First-principles data

Ca4As2S [I-42d]; hybrid DFT (HSE06); theoretical energy gap: 2.4 eV
PdCeSb2 [P4/nmm]; hybrid DFT (HSE06); theoretical energy gap: 0.0 eV
Zr2PuNa2Se6 [C2/m]; hybrid DFT (HSE06); theoretical energy gap: 0.0 eV
RhPt2Rb2S4 [Fmmm]; hybrid DFT (HSE06); theoretical energy gap: 0.7 eV
VMo2S4 [C2/m]; hybrid DFT (HSE06); theoretical energy gap: 0.8 eV
Co3La [R-3m]; hybrid DFT (HSE06); theoretical energy gap: 0.0 eV
Cu2In2SeS3 [C2]; hybrid DFT (HSE06); theoretical energy gap: 1.1 eV; vs measured: CuInSe0.5S1.5 (alloy, I-42d): band gap = 1.33 eV (film, 295 K, optical transmission)
TiTlSbO6 [P312]; hybrid DFT (HSE06); theoretical energy gap: 3.0 eV
PaTl5S5 [C2/m]; r2SCAN+rVV10; theoretical energy gap: 1.4 eV
TiGa2CoO6 [R3]; hybrid DFT (HSE06); theoretical energy gap: 3.8 eV
Ti3PdTe6 [R-3]; DFT (r2SCAN); theoretical energy gap: 0.0 eV
GaInAu2Te4 [I-4]; hybrid DFT (HSE06); theoretical energy gap: 0.2 eV